When nickel zinc nitride (Ni$_{6}$Zn$_{2}$N) [Fm-3m] is calculated with GGA-PBEsol, the volume per atom is 10.4 Å^3/atom. When Pb$_{4}$GeSn$_{3}$ [P-43m] is calculated with r²SCAN, the volume per atom is 37.0 Å^3/atom. We ran TM on the Pt-Rh-Al compound PtRhAl$_{2}$ [Fm-3m] and found that its volume per atom is 13.7 Å^3/atom. We ran r²SCAN on AlN [P42/mnm] and found that its volume per atom is 10.8 Å^3/atom. Experimentally, AlN (P63mc) has a volume of 10.43 Å³/atom (diffraction). When Ba$_{5}$SrS$_{2}$Se$_{4}$ [C2/m] is calculated with BEEF-vdW, the volume per atom is 35.3 Å^3/atom. We ran PET-OMAD-S (machine-learned potential) on the Ba-Pt-In-Sn compound BaPtInSn$_{2}$ [Imm2] (+0.8% biaxial strain in the (001) plane) and found that its volume per atom is 26.5 Å^3/atom. We ran MACE-MPA-0 (machine-learned potential) on tin mercury zinc telluride (Sn$_{2}$HgZn$_{3}$Te$_{6}$) [P3m1] and found that its volume per atom is 35.7 Å^3/atom. We ran r2SCAN+rVV10 on tantalum ruthenium nitride (Ta$_{2}$RuN) [P-6m2] and found that its volume per atom is 13.4 Å^3/atom. We ran BEEF-vdW on orthorhombic NiSi [Pnma] and found that its volume per atom is 12.3 Å^3/atom. Experiment gives it a volume of 12.09 Å³/atom (diffraction). When the Mg-In compound MgIn$_{2}$ [Cmmm] is calculated with GGA-PBEsol, the volume per atom is 23.9 Å^3/atom. We ran r2SCAN+rVV10 on In4AlPAs4 [R3m] (-3% uniaxial strain along [11-20]) and found that its volume per atom is 26.1 Å^3/atom. We ran LDA on cristobalite-type AlPO$_{4}$ [I-4] (-3% biaxial strain in the (001) plane) and found that its volume per atom is 14.6 Å^3/atom. When unstrained AlPO4 (P3221) is measured, the volume is 12.88 Å³/atom (298 K, diffraction). When AlGaS$_{2}$Te [Cc] is calculated with HSE06, the volume per atom is 25.9 Å^3/atom. We ran GGA-PBEsol on lanthanum silver oxide (La$_{2}$Ag$_{2}$O$_{5}$) [C2/m] (at 4 GPa) and found that its volume per atom is 14.3 Å^3/atom. When zinc indium titanium oxide (ZnIn$_{2}$TiO$_{6}$) [R3] (-3% uniaxial strain along [0001]) is calculated with GGA-PBEsol, the volume per atom is 11.3 Å^3/atom. When Mg4SbPN6 [Cm] is calculated with r²SCAN, the volume per atom is 12.2 Å^3/atom. When Ga$_{2}$AsSb [P3m1] (-1.2% uniaxial strain along [11-20]) is calculated with r²SCAN, the volume per atom is 25.6 Å^3/atom. We ran r²SCAN on cadmium tin selenide (Cd$_{4}$SnSe$_{5}$) [I4/mmm] (+2% uniaxial strain along [110]) and found that its volume per atom is 24.0 Å^3/atom. We ran GGA-PBEsol on KHI2 [I4/mcm] and found that its volume per atom is 33.6 Å^3/atom. We ran HISS on the Ta-W-Mo compound TaW$_{3}$Mo$_{2}$ [Cmm2] and found that its volume per atom is 15.9 Å^3/atom. When the V-Ni compound VNi [P4/mmm] is calculated with GGA-PBEsol, the volume per atom is 11.4 Å^3/atom. We ran MS-PBEl on ScGaZnO4 [R3m] and found that its volume per atom is 11.6 Å^3/atom. We ran HSE06 on the Pd-In compound Pd$_{2}$In$_{3}$ [P-3m1] and found that its volume per atom is 20.0 Å^3/atom. When the Ca-Sc-Co-Pb compound CaScCo$_{2}$Pb$_{2}$ [P-3m1] is calculated with r²SCAN, the volume per atom is 20.9 Å^3/atom.